DFT results

[DFT-r2SCAN] ThZrN2S (space group P3m1): V/N = 17.0 Å3/atom
[DFT-r2SCAN] MgC4O4 (space group C2/m): V/N = 10.9 Å3/atom
[r2SCAN+rVV10] Cs3Mn2GeCl9 (space group P63/mmc): V/N = 27.6 Å3/atom
[r2SCAN+rVV10] Be3As2 (space group Pn-3m): V/N = 14.7 Å3/atom
[r2SCAN+D4] Pt2TeI2 (space group I-4m2): V/N = 30.5 Å3/atom
[r2SCAN+rVV10] BaInPbH (space group R3m): V/N = 28.0 Å3/atom
[DFT-r2SCAN] Li2NiPb (space group F-43m): V/N = 15.3 Å3/atom
[DFT-r2SCAN] K2Li3InO4 (space group P-1): V/N = 13.4 Å3/atom
[DFT-r2SCAN] LaW3O9 (space group P4/mmm): V/N = 13.5 Å3/atom
[r2SCAN+rVV10] SrBiI (space group I4/mmm): V/N = 35.2 Å3/atom
[DFT-r2SCAN] L12 ZrPt3: V/N = 16.3 Å3/atom [lab value: volume = 15.88 Å³/atom (diffraction)]
[DFT-r2SCAN] NaSrTi2VSiO10 (space group C2): V/N = 12.3 Å3/atom
[DFT-HSE06] SrGaSn (space group P63mc): V/N = 28.9 Å3/atom [lab value: SrGaSn (P63/mmc): volume = 27.91 Å³/atom (diffraction)]
[DFT-r2SCAN] Ca5Sn3 (space group I4/mcm): V/N = 32.0 Å3/atom
[DFT-r2SCAN] Na4AlGe (space group P-3m1): V/N = 34.0 Å3/atom
[r2SCAN+D4] NbSeBr (space group C2/m): V/N = 24.1 Å3/atom
[DFT-r2SCAN] PtCd2 (space group P4/mmm): V/N = 21.6 Å3/atom
[DFT-r2SCAN] CaCu2As2 (space group I4/mmm): V/N = 17.8 Å3/atom
[r2SCAN+rVV10] YBH (space group Cmcm): V/N = 12.2 Å3/atom
[rev-vdW-DF2] SrCu (space group P63/mmc): V/N = 30.4 Å3/atom
[DFT-PBE] PdBe3 (space group P63/mmc): V/N = 9.8 Å3/atom
[r2SCAN+rVV10] ThBiPo (space group Pnma): V/N = 32.8 Å3/atom
[DFT-r2SCAN] thiospinel MgZr2S4: V/N = 21.6 Å3/atom
[DFT-r2SCAN] Ca2BN2 (space group I4/mmm): V/N = 13.8 Å3/atom
[r2SCAN+rVV10] Hg2Zn2(SO4)3 (space group C2/c), no spin: V/N = 12.9 Å3/atom
[DFT-r2SCAN] VCrB2 (space group Amm2): V/N = 8.6 Å3/atom
[DFT-r2SCAN] Na3TmHg2Pb2 (space group Pn-3m): V/N = 25.1 Å3/atom
[optB86b-vdW] MgSeI6 (space group P312): V/N = 37.2 Å3/atom
[r2SCAN+rVV10] Pb4O3I2 (space group C222): V/N = 25.3 Å3/atom
[DFT-r2SCAN] LaB2C4 (space group Cmmm): V/N = 11.5 Å3/atom
[DFT-r2SCAN] NbP3O10 (space group P21): V/N = 14.0 Å3/atom
[DFT-r2SCAN] BaInPF (space group R-3m): V/N = 25.1 Å3/atom